Computed values

Formula  Space group  Case  Method  Remark  Result  experimental value
CoMo4Ta5  -  (110)-cut slab, around 9 Å in thickness  HSE06  -  density of states within about 0.2 eV of the Fermi level 0.614 states/eV per atom  -
Pt16Si9Zn2  No. 1  near configuration  TM  doubtful: it includes the strain energy of another functional's geometry  interaction energy of the pair (negative for attraction) 0.072 eV  -
Ir5Sn7  No. 107  platinum dopant on an iridium site (Pt(Ir)) (9-fold site), 1 in every 15 substituted  r2SCAN  -  density of states within about 0.4 eV of the Fermi level 0.321 states/eV per atom  -
Al5N6Sc  No. 157  (10-10) surface plane, 4.8 Å thick layer  r2SCAN  -  electron affinity 3.1 eV  -
BaS3Sc2  No. 164  (11-20) surface plane, 3.8 Å thick layer  vdW-DF3-opt2  -  density of states within about 0.2 eV of the Fermi level 0.662 states/eV per atom  -
Cd2S6SeZn5  No. 160  neutral sulfur vacancy (V(S)) (site 5 of 6), calculated in a cell of 42 atoms  HSE06  -  calculated widest gap near the Fermi level 1.394 eV; calculated gap between filled and empty levels 1.394 eV  -
Y3Au7Ga4  P-1  Al substituting for Ga (5-fold site), 1 in 8  r2SCAN  -  lattice constant a 4.345 Å; lattice constant b 8.396 Å; lattice constant c 8.480 Å; mean distance from the doped site to its 5 nearest neighbours 2.542 Å; change in volume per atom -0.008 %  -
Bi2GeTe4  No. 166  indium dopant on a bismuth site (In(Bi)), 1 in every 8 substituted  GW (G0W0@r2SCAN)  -  calculated widest gap near the Fermi level 0.788 eV; calculated gap between filled and empty levels 0.788 eV  undoped Bi2GeTe4 (R-3m): band gap 0.2 eV
In2NO2PZn2  No. 6  -  r2SCAN+D3(BJ)  doubtful: it includes the strain energy of another functional's geometry  formation energy -0.8 eV per atom  -
CsCl-type RuV  -  chromium dopant on a vanadium site (Cr(V)), 6.25% Cr doping  PBEsol  -  density of states within about 0.4 eV of the Fermi level 1.375 states/eV per atom; spin polarisation near the Fermi level 6.70 %; net spin moment of the cell 4.656 μB; largest spin moment on one atom 2.479 μB  -
3R-CuO2Y  -  silicon dopant on an oxygen site (Si(O)), 12.5% Si doping  BLYP  doubtful  calculated widest gap near the Fermi level 0.752 eV  undoped CuO2Y (phase not stated): optical gap 3.5 eV
Co2CuSn4  No. 166  (10-11) surface plane, 10.5 Å thick layer  r2SCAN+rVV10  -  density of states within about 0.2 eV of the Fermi level 0.786 states/eV per atom  -
MoRh4Zr5  No. 123  (110) surface plane, 7.0 Å thick layer  PBEsol  -  work function 4.1 eV  -
GaNiSc2  -  (110)-cut slab, thickness t ≈ 9 Å (ordered-cell indices), Pd substitution at the outermost Ni sites  vdW-DF-cx  -  work function 3.9 eV  -
SrZn2Al2  I4/mmm  (100) surface, 8.4 Å film  r2SCAN  -  surface energy 1.0 J/m²  -
B2Ir5Mg2Zn  No. 127  -  SOGGA  doubtful  density of states within about 0.4 eV of the Fermi level 0.405 states/eV per atom  -